First-principles data

Formula & Space group & Case & Method & Remark & Result & experimental value \\
\hline
NbAg7 & Im-3m, cubic & - & DFT (PBEsol) & doubtful: it includes the strain energy of another functional's geometry & formation energy 0.38 eV per atom & - \\
Au & - & - & PET-OMAD-S (machine-learned potential) & - & isotropic shear modulus μ (Hill approximation) 17.56 GPa; VRH Young's modulus 50.83 GPa; stiffness matrix element C11 176.5 GPa; stiffness matrix element C12 152.9 GPa; stiffness matrix element C44 22.92 GPa & shear modulus 27 GPa, Young's modulus 78.5 GPa (300 K), C11 186 GPa (fcc, single crystal, 298 K), C12 166 GPa (single crystal), C44 42 GPa (cubic, single crystal, 296.5 K) \\
GaAlB2N4 & Cm & -3% biaxial strain in the (100) plane & DFT-LDA & - & average electron effective mass 0.56 m_e & - \\
AgTe & Pnma & -1.2% biaxial strain in the (001) plane & PET-OMAD-S+D3(BJ) (machine-learned potential) & doubtful: it relaxed to a cell whose proportions differ from the given one's by over 8% & energy difference ΔE with respect to the unstrained lattice 1.900 meV/atom; avg. in-plane stress (+ = tension) -1.079 GPa & - \\
TiNbO4 & Cmmm & - & DFT (PBEsol) & doubtful: it includes the strain energy of another functional's geometry & formation energy -2.85 eV per atom & - \\
ordered AlSe0.75S0.25 & P3m1, trigonal & -1% biaxial strain parallel to (0001) & PBE+D3(BJ) & - & energy difference ΔE with respect to the unstrained lattice 2.012 meV/atom; avg. in-plane stress (+ = tension) -1.230 GPa & - \\
hcp Mg & - & - & MEAM (force field) & without LO-TO splitting & highest phonon wavenumber at q = 0 (without LO–TO splitting) 248 cm-1 & highest zone-centre phonon 7.23 THz (hcp, 290 K, Γ3+ mode, from force-constant fit to measured phonon data) \\
TaVO5 & P2_1/m, monoclinic & +3.6% biaxial strain parallel to (001) & HSE06 hybrid DFT & - & theoretical Eg^dir 3.490 eV & - \\
Be2Pd3 & Fmmm & - & r2SCAN meta-GGA & doubtful: the average over energy may be far from the value at the Fermi level itself, and can even change the other way & mean density of states in a window of roughly ±0.4 eV centred on EF 0.264 states/eV per atom & - \\
hexagonal LaBr3 & P63/m & -2.4% biaxial strain in the (0001) plane & DFT (PBEsol) & without LO-TO splitting & highest phonon wavenumber at q = 0 (without LO–TO splitting) 162 cm-1 & - \\
InNbP2I2 & P2/m, monoclinic & pressure: 1.5 GPa & PBE+D3(BJ) & - & mean atomic volume 24.9 A^3/atom & - \\
TiSi3C4 & P3m1 & -3% uniaxial strain along [11-20] & DFT-LDA & - & mean strain normal to the load axis 0.602 % & - \\
Ta2O5 & Cmmm, orthorhombic & under biaxial strain of +2% in the (100) plane, other dimensions fixed & RPBE & - & energy difference ΔE with respect to the unstrained lattice 18.10 meV/atom; avg. in-plane stress (+ = tension) 9.803 GPa & - \\
Cd5ZnS3Se3 & P3m1, trigonal & +0.5% biaxial strain parallel to (0001) & PET-OMat-S (machine-learned potential) & - & energy difference ΔE with respect to the unstrained lattice 0.338 meV/atom; avg. in-plane stress (+ = tension) 0.398 GPa & - \\
Fe4Pt & I4/mmm, tetragonal & - & revPBE & - & mean density of states in a window of roughly ±0.2 eV centred on EF 0.854 states/eV per atom; spin polarization ratio near the Fermi energy -68.06 %; largest local magnetic moment (spin contribution) 2.880 μB & - \\
In3Al2P2As3 & R3m & - & DFT (PBEsol) & - & formation energy -0.29 eV per atom & - \\
AuScO2 & P6_3/mmc, hexagonal & - & revPBE & - & mean atomic volume 14.5 A^3/atom & - \\
ordered BaZr0.5Ti0.5O3 & P4/mmm, tetragonal & +2% biaxial strain parallel to (001) & rigid-ion Morse (force field) & - & energy difference ΔE with respect to the unstrained lattice 10.72 meV/atom; avg. in-plane stress (+ = tension) 5.980 GPa & - \\
LaTaO4 & P2/c & -1% uniaxial strain along [001] & PET-OMat-S (machine-learned potential) & - & mean atomic volume 14.0 A^3/atom & unstrained LaTaO4 (Cmc21): volume 13.70 Å³/atom (diffraction) \\
HfZrN2 & P3m1 & - & r2SCAN meta-GGA & doubtful: it includes the strain energy of another functional's geometry & energy per atom referenced to the P-3m1 atomic arrangement -5.921 meV/atom & - \\
CdIn2Se2Te2 & C2, monoclinic & under uniaxial strain of -1.5% in the [100] direction & DFT (PBE) & - & theoretical Eg^dir 0.647 eV & - \\
rock-salt LaN & - & - & MS2 & doubtful: so small a gap may close between the k-points & theoretical energy gap 0.05 eV & - \\
ordered Cd0.25Zn0.75O & Pm, monoclinic & -1.5% biaxial strain parallel to (001) & DFT (PBE) & - & harmonic mean of the directional hole effective masses 0.227 m_e; energy difference ΔE with respect to the unstrained lattice 2.883 meV/atom; avg. in-plane stress (+ = tension) -2.203 GPa & - \\
rock-salt PbS & - & - & DFT (PBEsol) & - & mean atomic volume 25.6 A^3/atom & volume 25.98 Å³/atom (200 K, diffraction) \\